## Sn₂Sb₂Se₅ (space group #164), germanium at the antimony position, 1/8 substitution
r²SCAN+rVV10 results
lattice constant a: 4.092 Å
lattice constant c: 16.48 Å
mean distance from the doped site to its 6 nearest neighbours: 2.876 Å
change in volume per atom: -1.801 %

## L21 TiCu₂Al, zinc at the aluminum position, 1/8 substitution
DFT-r2SCAN results
lattice constant a: 5.975 Å
mean distance from the doped site to its 8 nearest neighbours: 2.590 Å
change in volume per atom: -0.326 %

## Ag₂ZnGeS₄ (space group #31)
DFT-r2SCAN results
lattice constant a: 7.451 Å
lattice constant b: 7.088 Å
lattice constant c: 6.503 Å

## Cu₂CdSiS₄ (space group #31), zirconium at the copper position, 12.5% Zr-doped
DFT-r2SCAN results
lattice constant a: 7.787 Å
lattice constant b: 6.497 Å
lattice constant c: 6.208 Å
mean distance from the doped site to its 4 nearest neighbours: 2.600 Å
change in volume per atom: 2.642 %

## Pb₂Sn₂S₃Se (space group #99)
DFT-r2SCAN results
lattice constant a: 4.205 Å
lattice constant c: 12.09 Å

## Tl₂Cr₂PbO₈ (space group #166)
DFT-r2SCAN results
lattice constant a: 5.747 Å
lattice constant c: 21.72 Å

## CuNiIrS₄ (space group #74)
DFT-PBEsol results
lattice constant a: 6.747 Å
lattice constant b: 6.898 Å
lattice constant c: 9.577 Å

## KGaSb₄ (space group #62)
DFT-r2SCAN results
lattice constant a: 10.52 Å
lattice constant b: 4.252 Å
lattice constant c: 17.96 Å
experiment: a = 10.347, b = 4.201, c = 17.807 Å (synchrotron powder XRD, on the paper's own axes)

## TaNbMo4P6 (space group P-6m2), As substituting for P (next to 3 Mo and 3 Ta), 1 in 18
DFT-r2SCAN results
lattice constant a: 3.266 Å
lattice constant c: 19.45 Å
mean distance from the doped site to its 6 nearest neighbours: 2.552 Å
change in volume per atom: 0.603 %

## Rb2IrClBr5 (space group I4mm)
DFT-r2SCAN results
lattice constant a: 7.325 Å
lattice constant c: 10.42 Å
density: 4.741 g/cm³
mean distance to the nearest neighbour: 2.717 Å
mean distance from Rb to its 12 nearest neighbours: 3.673 Å

## CaP₄ (space group #14)
DFT-HSE06 results
lattice constant a: 5.735 Å
lattice constant b: 5.232 Å
lattice constant c: 7.791 Å
density: 2.350 g/cm³
mean distance to the nearest neighbour: 2.308 Å
β of the conventional cell: 97.65 °

## Sr7H12Br2 (space group P-6), Cl substituting for Br (15-fold site), 1 in 6
DFT-r2SCAN results
lattice constant a: 10.03 Å
lattice constant c: 3.995 Å
mean distance from the doped site to its 15 nearest neighbours: 3.249 Å
change in volume per atom: -0.519 %